{"formula": "E-phase TiNiSi", "case": "neutral Ni-on-Ti antisite defect, 24 atoms per supercell", "xc": "r²SCAN+rVV10", "electronic DOS in a window of about ±0.4 eV centered on the Fermi energy [states/eV per atom]": 0.615}
{"formula": "beta-InSe", "sg": "P63/mmc", "case": "sheet, 2 layers", "xc": "r²SCAN+rVV10", "calculated minimum direct energy gap [eV]": 1.548, "measured": "InSe (P63/mmc): band gap 1.34 eV (as the energy of the lowest free exciton, at 17 K, by optical absorption, on a single crystal)"}